formula & symmetry & case & functional & remark & result & experiment \\
\hline
SnBiSbS4 & - & neutral Sn vacancy in a sheet, 28-atom cell & LDA & - & calculated largest eigenvalue gap in the neighborhood of the Fermi level 0.345 eV; calculated energy gap between occupied and unoccupied states 0.000 eV & - \\
monoclinic ordered Hf₀.₅Zr₀.₅Br₄ & P2 & Se substituting for Br (Se_Br) (site 2 of 4), 1/32 substitution & PBE0@PBE & doubtful & calculated largest eigenvalue gap in the neighborhood of the Fermi level 2.111 eV & - \\
paratellurite (TeO₂) & - & neutral O self-interstitial (Oᵢ), cell size N_atoms = 24 & HSE06@PBE & - & calculated largest eigenvalue gap in the neighborhood of the Fermi level 3.167 eV; calculated energy gap between occupied and unoccupied states 3.167 eV & undoped TeO2 (P41212): optical gap = 3.5 eV \\
monoclinic As₂S₃ & C2/m & Sn substituting for As (Sn_As) (6-fold site), 1/12 substitution & r2SCAN0 & - & calculated largest eigenvalue gap in the neighborhood of the Fermi level 1.064 eV; calculated energy gap between occupied and unoccupied states 0.000 eV & undoped As2S3 (amorphous): band gap = 2.4 eV \\
monoclinic ordered Mg₀.₃₇₅Zn₀.₆₂₅O & Cm & - & LDA & - & calculated largest eigenvalue gap in the neighborhood of the Fermi level 1.539 eV; calculated energy gap between occupied and unoccupied states 1.539 eV & - \\
orthorhombic zirconium oxide (ZrO₂) & Ccce & -3.6% biaxial strain in the (110) plane & AM05 & - & calculated largest eigenvalue gap in the neighborhood of the Fermi level 3.729 eV; calculated energy gap between occupied and unoccupied states 3.729 eV & unstrained ZrO2 (P21/c): band gap = 5.3 eV \\
monoclinic ordered MgGe₀.₅Si₀.₅N₂ & Pc & Ga substituting for Si (Ga_Si), 1/4 substitution & PBEsol & - & calculated largest eigenvalue gap in the neighborhood of the Fermi level 3.154 eV; calculated energy gap between occupied and unoccupied states 0.000 eV & - \\
tetragonal ordered Ge₀.₅Si₀.₅O₂ & P4̄2₁m & - & rSCAN & - & calculated largest eigenvalue gap in the neighborhood of the Fermi level 4.024 eV; calculated energy gap between occupied and unoccupied states 4.024 eV & - \\
orthorhombic calcium magnesium hydride (CaMg₃H₈) & Immm & Ga substituting for Mg (Ga_Mg) (site 1 of 2), 1/6 substitution & HSE06 & doubtful & calculated largest eigenvalue gap in the neighborhood of the Fermi level 2.812 eV; cell spin magnetic moment 0.250 Bohr magnetons; largest local spin magnetic moment μ_spin 0.033 Bohr magnetons & - \\
orthorhombic ZrGe₃O₈ & Immm & Hf substituting for Ge (Hf_Ge) (site 2 of 2), 1/6 substitution & r2SCAN & - & calculated largest eigenvalue gap in the neighborhood of the Fermi level 2.417 eV; calculated energy gap between occupied and unoccupied states 2.417 eV & - \\
rhombohedral yttrium aluminum oxide (YAlO₃) & R3̄c & - & PBE & - & calculated largest eigenvalue gap in the neighborhood of the Fermi level 5.055 eV; calculated energy gap between occupied and unoccupied states 5.055 eV & - \\
Sn3GeSi2N8 & Pm & - & HSE06@PBE & - & calculated largest eigenvalue gap in the neighborhood of the Fermi level 2.494 eV; calculated energy gap between occupied and unoccupied states 2.494 eV & - \\
hexagonal ordered W₀.₅Mo₀.₅Se₂ & P6̄m2 & - & HSE06 & - & calculated largest eigenvalue gap in the neighborhood of the Fermi level 1.361 eV; calculated energy gap between occupied and unoccupied states 1.361 eV & W0.5Mo0.5Se2 (monolayer, P63/mmc): optical gap = 1.65 eV (monolayer, 12 K, photoluminescence) \\
BaSrCd4P4 & P-1 & - & r2SCAN & - & calculated largest eigenvalue gap in the neighborhood of the Fermi level 1.175 eV; calculated energy gap between occupied and unoccupied states 1.175 eV & - \\
AlGaZnO4 & Imma & - & PBE+D4 & - & calculated largest eigenvalue gap in the neighborhood of the Fermi level 3.260 eV; calculated energy gap between occupied and unoccupied states 3.260 eV & - \\
rhombohedral scandium indium aluminum oxide (ScInAl₂O₆) & R3 & - & WC & - & calculated largest eigenvalue gap in the neighborhood of the Fermi level 3.465 eV; calculated energy gap between occupied and unoccupied states 3.465 eV & - \\
GeSi3O8 & Cmmm & - & HSE06@PBE & - & calculated largest eigenvalue gap in the neighborhood of the Fermi level 6.077 eV; calculated energy gap between occupied and unoccupied states 6.077 eV & - \\
Bi3SbTe6 & - & neutral Te vacancy (site 5 of 6) in a sheet, 20-atom cell & HSE03 & - & calculated largest eigenvalue gap in the neighborhood of the Fermi level 0.591 eV; calculated energy gap between occupied and unoccupied states 0.591 eV & - \\
Sb4Se3Te3 & - & sheet & HSE06@PBE & - & calculated largest eigenvalue gap in the neighborhood of the Fermi level 0.948 eV; calculated energy gap between occupied and unoccupied states 0.948 eV & - \\
trigonal ordered MoS₀.₅Se₀.₅Te & P3m1 & Ta substituting for Mo (Ta_Mo) (next to 3 S and 3 Te), 1/8 substitution & rev-vdW-DF2 & - & calculated largest eigenvalue gap in the neighborhood of the Fermi level 0.264 eV; calculated energy gap between occupied and unoccupied states 0.000 eV & - \\
rhombohedral NaNO₃ & R32 & Si substituting for N (Si_N), 1/9 substitution & PBE0 & - & calculated largest eigenvalue gap in the neighborhood of the Fermi level 3.740 eV; calculated energy gap between occupied and unoccupied states 1.613 eV; cell spin magnetic moment 1 Bohr magnetons; largest local spin magnetic moment μ_spin 0.302 Bohr magnetons & - \\
orthorhombic ordered AlP₀.₇₅As₀.₂₅ & Amm2 & Sn substituting for P (Sn_P) (site 2 of 2), 1/18 substitution & HSE06 & doubtful: the result may have an error that comes from the set-up or the analysis & calculated largest eigenvalue gap in the neighborhood of the Fermi level 0.689 eV & - \\
monoclinic ordered Cd₀.₂₅Zn₀.₇₅O & Cm & neutral Cd vacancy defect (Vac_Cd) (site 2 of 2), cell size N_atoms = 32 & HSE06+D4 & - & calculated largest eigenvalue gap in the neighborhood of the Fermi level 1.216 eV; calculated energy gap between occupied and unoccupied states 0.247 eV; cell spin magnetic moment 2 Bohr magnetons; largest local spin magnetic moment μ_spin 0.601 Bohr magnetons & Cd0.25Zn0.75O (alloy, P63mc): band gap = 2.46 eV (film, near-band-edge luminescence) \\
orthorhombic Sb₂S₃ & Pnma & Bi substituting for Sb (Bi_Sb) (3-fold site), 1/16 substitution & LDA & - & calculated largest eigenvalue gap in the neighborhood of the Fermi level 1.049 eV; calculated energy gap between occupied and unoccupied states 1.049 eV & undoped Sb2S3 (orthorhombic stibnite, Pnma): band gap = 1.7 eV (single crystal, optical absorption) \\